Simulation summary

* Zn2SSe (P3m1): PET-OMat-S (machine-learned potential) elastic constant C44 25.35 GPa, Poisson's ratio (Voigt–Reuss–Hill average) 0.295, longitudinal wave velocity of the polycrystalline aggregate 4.698 km/s, transverse wave speed c_T in a polycrystalline solid 2.534 km/s, θ_D from elastic constants 300.9 K
* Al4P2AsSb (Pmm2): CHGNet 0.3.0+D3(BJ) (machine-learned potential) wavenumber of the lowest-lying optical phonon at the Brillouin zone centre (negative if imaginary) 30.19 cm⁻¹
* NbZrGe2O8 (P-4m2), P = 6 GPa: GGA-PBEsol (remark: doubtful) N(E) within ~0.4 eV of E_F 0.177 states/eV per atom
* Ru7Ni (P4/mmm): GFN1-xTB (tight binding) (remark: doubtful: it relaxed to a cell whose proportions differ from the given one's by over 8%; without LO-TO splitting) highest phonon wavenumber at q = 0 (without LO–TO splitting) 122 cm⁻¹
* ZnGeBr6, sheet: PBE0@PBE computed bandgap energy 3.25 eV
* Fe2PtNi (I4/mmm): MACE-MPA-0 (machine-learned potential) G_H 78.00 GPa, Young's modulus E in the Hill approximation 205.3 GPa, elastic constant C11 239.1 GPa, elastic constant C12 153.4 GPa, elastic constant C13 155.1 GPa, elastic constant C33 274.7 GPa
* ordered In0.5Ga0.5Sb (P3m1): PET-OMat-S (machine-learned potential) (remark: without LO-TO splitting) highest phonon wavenumber at q = 0 (without LO–TO splitting) 189 cm⁻¹
* Pd4Ni4Ge3Si5 (Pm): r²SCAN volume 13.9 Å^3/atom
* Zr2CN (Pmmn): DFT-LDA (remark: doubtful: the k-mesh, or the interpolation on it, may be too coarse) N(E) within ~0.2 eV of E_F 0.217 states/eV per atom
* MoSSe, sheet: PBE0@PBE E_vac − E_VBM 6.13 eV
* GaVTe4 (P-6m2), lattice fixed to that of AlVTe4: PBE+D3(BJ) N(E) within ~0.2 eV of E_F 0.686 states/eV per atom, near-E_F spin polarization -23.79 %, maximum atom-resolved spin moment 0.820 μ_B
* La2YAlO6 (P4/mmm): GGA-PBEsol E_form -3.14 eV atom⁻¹
* AgCuPdSb (F-43m): PET-MAD-S 1.6 (machine-learned potential) (remark: without LO-TO splitting) highest phonon wavenumber at q = 0 (without LO–TO splitting) 129 cm⁻¹
* Pb5SSeTe3 (I4mm): PET-MAD-S 1.6 (machine-learned potential) (remark: without LO-TO splitting) highest phonon wavenumber at q = 0 (without LO–TO splitting) 186 cm⁻¹
* K4ZrCO6 (C2), lattice fixed to that of K4TiCO6: GGA-PBEsol average distance from each atom to its closest neighbor 1.917 Å, mean distance between the zirconium site and the 3 closest atoms 1.937 Å
* PtFeCo3Ni3 (P4mm): DFT-LDA (remark: doubtful: it includes the strain energy of another functional's geometry) E_form 0.03 eV atom⁻¹
* YB6 (Pm-3m): SevenNet-l3i5 (machine-learned potential) compression modulus 175 GPa; vs lab value: bulk modulus 165.9 GPa (cubic CaB6-type, 300 K, synchrotron X-ray diffraction in diamond anvil cell)
* AuInZr2O6 (Pmm2): GGA-PBEsol cell parameter a 3.886 Å, unit cell dimension b 8.863 Å, c-axis length 3.894 Å, crystallographic density D_x 7.308 g/cm3, average distance from each atom to its closest neighbor 2.043 Å
* Hf2Zr3MoN6 (Cm), -1.5% (100) biaxial strain: GGA-PBE cell parameter a 12.39 Å, unit cell dimension b 3.074 Å, c-axis length 7.605 Å, crystallographic density D_x 9.837 g/cm3, average distance from each atom to its closest neighbor 2.220 Å, shortest Hf–neighbor distance in the first coordination shell 2.212 Å
* YScGaN3 (Cm): GGA-PBEsol volume 11.8 Å^3/atom
* Zr2TaCo3 (Cm): PET-OMat-S (machine-learned potential) compression modulus 149 GPa
* alpha-LiSiNO, -1.2% uniaxial strain parallel to [010]: HSE06@PBE computed bandgap energy 6.93 eV
* Hf2SSe2Te (P3m1), P = 2 GPa: PBE+D3(BJ) cell parameter a 3.669 Å, c-axis length 12.02 Å, crystallographic density D_x 7.995 g/cm3, average distance from each atom to its closest neighbor 2.644 Å, shortest Hf–neighbor distance in the first coordination shell 2.538 Å, longest Hf–X distance (X = first-shell neighbor) 2.859 Å
* In2AlSb3 (C222): GGA-PBEsol crystallographic density D_x 5.259 g/cm3, average distance from each atom to its closest neighbor 2.728 Å, cell parameter a 6.400 Å, unit cell dimension b 19.18 Å, c-axis length 6.399 Å